Computed values

D019 WIr3 | HSEsol | atomic volume: 14.0 Å³ per atom [expt.: volume 14.35 Å³/atom (diffraction)]